Computed values

half-Heusler titanium nickel stannide | r²SCAN | electron effective mass 0.78 m_e [measured: electron mass 1.9 m_e (half-Heusler, polycrystal, 1.3e+19 carriers per cm³, 298 K, density-of-states, derived from Seebeck coefficient and carrier density, minor Ti6Sn5 and Sn phases, Seebeck and Hall)]
intermetallic MoRu3 (space group P-6m2, hexagonal) | GGA-PBEsol | resistivity from phonons at 300 K (in the basal plane) 14.62 μΩ cm | resistivity from phonons at 300 K (along c) 19.54 μΩ cm | electron-phonon coupling constant λ 0.732 | electrons' mean free path at 300 K 4.406 nm
magnesium zinc sulfide (MgZn2S3) (space group P3m1, trigonal) | PET-OMAD-S (machine-learned potential) | formation energy -1.01 eV/atom
fluorite-type barium dichloride, at 6 GPa | SCAN | hole mass (harmonic mean over directions) 1.061 m_e
hexagonal zinc(II) sulfide, started as wurtzite | PET-MAD-S 1.6 (machine-learned potential) | mean lattice thermal conductivity at 300 K 40.25 W/(m K) | lattice thermal conductivity across the c axis at 300 K 40.67 W/(m K) | lattice thermal conductivity along the c axis at 300 K 39.42 W/(m K) | mean lattice thermal conductivity at 300 K with a single isotope of each element 45.23 W/(m K) [measured: ZnS (F-43m): thermal conductivity 27 W/(m K) (300 K); ZnS (wurtzite, P63mc): thermal conductivity 27 W/(m K) (in the basal plane)]
hcp rhenium (space group P6_3/mmc, hexagonal) | r²SCAN | lowest optical phonon at the zone centre (negative if imaginary) 37.21 cm⁻¹
rock-salt strontium monoxide, +1% biaxial strain in the (111) plane, other dimensions held | PBEsol+D3 | hole mass (harmonic mean over directions) 0.800 m_e | energy relative to the unstrained cell 2.419 meV/atom | mean in-plane stress, positive in tension 2.289 GPa
YScGaN3 (space group P3m1), on the lattice of YScInN3 | LAK | hole mass (harmonic mean over directions) 0.657 m_e
niccolite (nickel monoarsenide), at 10 GPa | PET-MAD-S 1.6 (machine-learned potential) | lowest optical phonon at the zone centre (negative if imaginary) 141.3 cm⁻¹
TiHfCP (space group P3m1) | GGA-PBEsol | lowest optical phonon at the zone centre (negative if imaginary) 184.3 cm⁻¹
ordered Ge0.25Si0.75 (space group P3m1, trigonal), -2% biaxial strain in the (0001) plane | HSE06@PBE | computed smallest direct gap 1.640 eV
indium gold palladium germanide (InAuPdGe) (space group P3m1, trigonal) | LDA | computed band gap 0.00 eV
α-nickel sulphide, -0.8% uniaxial strain along [1-100] | MACE-MPA-0 (machine-learned potential) | volume 13.4 Å³/atom [measured: unstrained NiS (P63/mmc): volume 13.71 Å³/atom (300 K, diffraction)]
L12 Pt3Sn (space group Pm-3m, cubic), -1% biaxial strain in the (001) plane | GGA-PBEsol | density of states within about 0.2 eV of the Fermi level 0.286 states/eV per atom | mean Fermi velocity 3.275 10⁵ m/s | Drude plasma energy (mean over directions) 2.371 eV | Drude plasma energy (in the basal plane) 2.467 eV | Drude plasma energy (along c) 2.167 eV | resistivity times mean free path, ρλ (mean over directions) 30.75 10⁻¹⁶ Ω m²
sodium aluminum silicide (NaAlSi) (space group P4/nmm, tetragonal), +2% biaxial strain in the (001) plane, other dimensions held | GGA-PBEsol | density of states within about 0.2 eV of the Fermi level 0.140 states/eV per atom | Drude plasma energy (mean over directions) 2.175 eV | Drude plasma energy (in the basal plane) 2.649 eV | Drude plasma energy (along c) 0.408 eV | resistivity times mean free path, ρλ (mean over directions) 50.27 10⁻¹⁶ Ω m² | resistivity times mean free path, ρλ (in the basal plane) 34.07 10⁻¹⁶ Ω m²
hexagonal trilithium phosphide, +2% biaxial strain in the (0001) plane | PBE0 | computed band gap 2.04 eV
intermetallic TiAgAl (space group I4mm, tetragonal) | GGA-PBEsol | resistivity at 300 K 14.8 μΩ cm
hexagonal close-packed metallic lithium | r²SCAN | resistivity at 300 K 9.1 μΩ cm [measured: Li (Im-3m): resistivity 8.55 μΩ cm (DC)]
low quartz (silicon(IV) oxide) | HSE06@PBE | computed band gap 7.67 eV [measured: band gap 9.0 eV (quartz, approximate)]
wurtzite zinc monoxide (space group P6_3mc, hexagonal) | MACE-MPA-0 (machine-learned potential) | volume 12.4 Å³/atom [measured: volume 11.90 Å³/atom (293 K, diffraction)]
beryllium mercury sulfide (BeHgS2) (space group R3m, rhombohedral), +1.2% uniaxial strain along [0001] | PBEsol on HSE06 bands + SOC | electron mobility at 300 K (mean over directions) 299.5 cm²/(V s) | electron mobility at 300 K (along the stress) 420.0 cm²/(V s) | electron mobility at 300 K (across the stress, on average) 239.2 cm²/(V s) | hole mobility at 300 K (mean over directions) 24.38 cm²/(V s) | hole mobility at 300 K (along the stress) 17.88 cm²/(V s) | hole mobility at 300 K (across the stress, on average) 27.63 cm²/(V s)
Pb2MgS2Se (space group P-3m1) | PET-OMAD-S (machine-learned potential) | bulk modulus 58 GPa
C2NbSi (space group P3m1, trigonal) | GGA-PBEsol | formation energy 0.06 eV/atom
scandium aluminum nitride (Sc3AlN) (space group Pm-3m, cubic) | r²SCAN | formation energy -1.22 eV/atom